Computed values

GW (G₀W₀@PBE) run on Cu₅Na₃O₄ in Cm finished: calculated band gap = 1.9 eV
DFT-PBE run on CNNb₂ in P3m1, uniaxial strain ∥ [11̄00]: -3%, transverse dimensions constant finished: density of states within about 0.2 eV of the Fermi level = 0.643 states/eV per atom, energy relative to the unstrained cell = 8.902 meV/atom, uniaxial stress, positive in tension = -7.309 GPa
MACE-MPA-0+D3(BJ) (machine-learned potential) run on ScLuO3 in R32 finished: elastic constant C44 = 85.93 GPa, Poisson's ratio (Hill average) = 0.290, longitudinal speed of sound in a polycrystal = 6.243 km/s, transverse speed of sound in a polycrystal = 3.395 km/s, elastic Debye temperature = 485.4 K
rev-vdW-DF2 run on HfPtS₄ in P2/m finished: calculated band gap = 0.7 eV
r²SCAN+D3(BJ) run on GeSSe₃Sn in P3m1, -2.4% (0001) biaxial strain finished: energy relative to the unstrained cell = 14.47 meV/atom, mean in-plane stress, positive in tension = -4.187 GPa
DFT-PBEsol run on AlGaN₃Y in C2/m, lattice fixed to that of YScAlN₃ finished: calculated band gap = 1.7 eV
r²SCAN+D3(BJ) run on Mo₂SSe₂Te in P3m1, P3m1 ordered phase, 23% dissimilar pairs finished: energy relative to the P3m1 order with 31% unlike pairs = -7.113 meV/atom
DFT (LDA) run on Ag₃Li₄NaS₄ in P4̄3m finished: formation energy = -0.9 eV/atom
Buckingham (force field) run on O₂Ti(B) finished: volume = 12 Å³/atom; vs observed: TiO2 (P42/mnm): volume 10.38 Å³/atom (diffraction)
DFT-PBE run on CuHf₅Sn₃ in P6₃/mcm, +1% (0001) biaxial strain finished: calculated band gap = 0.0 eV
DFT-PBEsol run on Co₂Ge₄NiZr in Pm finished: volume = 14 Å³/atom
DFT-PBEsol run on As₅Ga₅InP in P3m1 finished: formation energy = -0.3 eV/atom